DFT results

r²SCAN+rVV10 gives cadmium thioindate (I-4) an average volume per atom of 25 Å³/atom. Measurements on CdIn2S4 (Fd-3m) find a volume of 22.48 Å³/atom (diffraction). r²SCAN predicts that MgZr4N (C2/c) (remark: the magnetic order is undecided) has a maximum local moment m_max of 0.10 μB, a saturation magnetisation μ_0M_s of 0.08 T and an absolute value of the spin polarization at EF of 10 %. r²SCAN+rVV10 predicts that the Au3Al(NO2)4(NO3)16 (001) surface (P-1) has a surface formation energy of 0.2 J/m². r²SCAN gives hafnium dioxide (P4_2/nmc) a hole self-trapping energy of 0.573 eV and a hole polaron level depth (ε_pol − E_VBM) of 2.05 eV. r²SCAN gives Zr5SnSb3 (P6_3/mcm) an incompressibility of 114 GPa. r²SCAN predicts that the Hf6C5 (131) surface (C2/m) (remark: on (131), O next to Hf, H to C and Hf) has a DFT-r2SCAN reaction barrier for H2O dissociation from the adsorbed molecular precursor of 0.20 eV and a transition-state energy ETS for dissociative adsorption of H2O (r²SCAN) of -0.707 eV. r²SCAN predicts that TiTaC (C2/m) has an average volume per atom of 13 Å³/atom. r²SCAN+rVV10 predicts that Tl5Al3Se8 (P-42m) has a magnetization M of 0.0 μB/atom. r²SCAN predicts that the Rh2HfGa (100) surface (I4/mmm) has a surface formation energy of 2.1 J/m². RPBE gives the Pd3S4 (311) surface (Fd-3m) a work function φ of 5.5 eV. r²SCAN predicts that Ti2Au (I4/mmm) has a formation energy of -0.4 eV per atom. r²SCAN predicts that the Nb6RuZn (111) surface (Pm-3) has a work function φ of 3.8 eV.